Crystal  Symmetry  System  Method  Remark  Result  experiment
Ta3Mo  Pmma  (100) surface, 9.2 Å film  r2SCAN meta-GGA  -  work function 4.78 eV  -
Sr2CaAu2  P4/mbm  cadmium substituting for calcium, 1 in 6  r2SCAN meta-GGA  -  substitution energy -0.03 eV  -
CuMoO4-III  P-1  Re substituting for Cu, 1 in 4  r2SCAN meta-GGA  not the ground state  lattice constant a 4.647 Å; lattice constant b 4.912 Å; lattice constant c 5.752 Å; mean distance from the doped site to its 4 nearest neighbours 1.972 Å; change in volume per atom -1.626 %  -
Nb2MoVS8  P-6m2  -  TASK  -  density of states within about 0.4 eV of the Fermi level 0.200 states/eV per atom; spin polarisation near the Fermi level -43.36 %; largest spin moment on one atom 1.295 μB  -
SrCa2Ir  Cmcm  -  PET-MAD-S 1.6 (machine-learned potential)  -  volume 31.0 Å³ per atom  -
(11-20)-oriented Pb3SnS3Se surface  R3m  6.3 Å film  HSE06 hybrid DFT  doubtful: the cell's symmetry or starting geometry may have kept it from a lower structure  surface energy 0.39 J/m²  -
chalcopyrite AgGaTe2  -  tungsten substituting for silver, 1 in 8  r2SCAN meta-GGA  -  substitution energy 4.16 eV  -
Ta5Nb4Pt  -  thin (110)-oriented layer, about 9 Å thick ({110} on the underlying cubic axes), with V for the outermost Nb  GGA-PBEsol  -  mean distance to the nearest neighbour 2.643 Å; height between the outermost atoms 6.784 Å; distance from a replaced site to the nearest atom of the rest of the film 2.579 Å  -
(010)-oriented Sr2Ag2ZrS5 surface  C2/m  3.9 Å film  HSE06 hybrid DFT  -  electron affinity 2.59 eV  -
Sr2AgSn5  I4mm  -  r2SCAN meta-GGA  -  density of states within about 0.4 eV of the Fermi level 0.378 states/eV per atom  -
Mn2FePtNi8  Cm  -  HSE06 hybrid DFT  -  computed band gap 0.00 eV  -
zincblende AlSb  -  gold substituting for aluminum, 1 in 27  DFT-LDA  doubtful: the moment doesn't fit the electron count, so bands are partly filled on this k-mesh  net spin moment of the cell 0.669 μB; largest spin moment on one atom 0.103 μB  -
InAl2P3  P3m1  neutral missing aluminum atom (site 2 of 4), 48-atom cell  r2SCAN meta-GGA  doubtful: the moment doesn't fit the electron count, so bands are partly filled on this k-mesh  net spin moment of the cell 1.667 μB; largest spin moment on one atom 0.297 μB  -
MnFe3Ni  R3m  -  GGA-PBEsol  doubtful  energy of formation 0.04 eV per atom  -
Na2GeSe3  P21/c  -  HSE06 hybrid DFT  -  lattice constant a 7.196 Å; lattice constant b 16.33 Å; lattice constant c 6.090 Å  a = 7.097, b = 16.068, c = 6.073 Å (X-ray diffraction, on the paper's own axes)
Mg5PdAl  P4/mmm  tin substituting for magnesium (14-fold site), 1 in 20  r²SCAN+rVV10  -  density of states within about 0.4 eV of the Fermi level 0.319 states/eV per atom  -
TaB  Fm-3m  -  r2SCAN meta-GGA  -  volume 12.0 Å³ per atom  TaB (Cmcm): volume = 11.21 Å³/atom (diffraction)
Ca3Ni7SiGe  R3m  -  r2SCAN meta-GGA  -  transverse speed of sound in a polycrystal 2.981 km/s; elastic Debye temperature 403.0 K  -
La2Zn2SiGe  C2/m  -  DFT-LDA  -  density of states within about 0.4 eV of the Fermi level 0.581 states/eV per atom  -
(100)-oriented KAg2PSe4 surface  I-42m  13.7 Å film  PET-OMat-S+D3(BJ) (machine-learned potential)  -  surface energy 0.32 J/m²  -
SrIr2Si2  I4/mmm  neutral antisite silicon on the iridium sublattice, 45-atom cell  DFT-LDA  -  density of states within about 0.4 eV of the Fermi level 0.339 states/eV per atom  -
Ga8P5Sb3  R3  neutral P-on-Sb antisite, 32-atom cell, from the pure elements  SOGGA  doubtful: it includes the strain energy of another functional's geometry  defect formation energy -0.39 eV  -
Fe4CoNi11  C2/m  neutral Fe vacancy (next to 1 Co and 11 Ni), 48-atom cell, from the pure elements  r2SCAN meta-GGA  -  defect formation energy 2.07 eV  -
Bi6Sb4SeS  C2/m  -  GGA-PBEsol  -  bulk modulus 60 GPa  -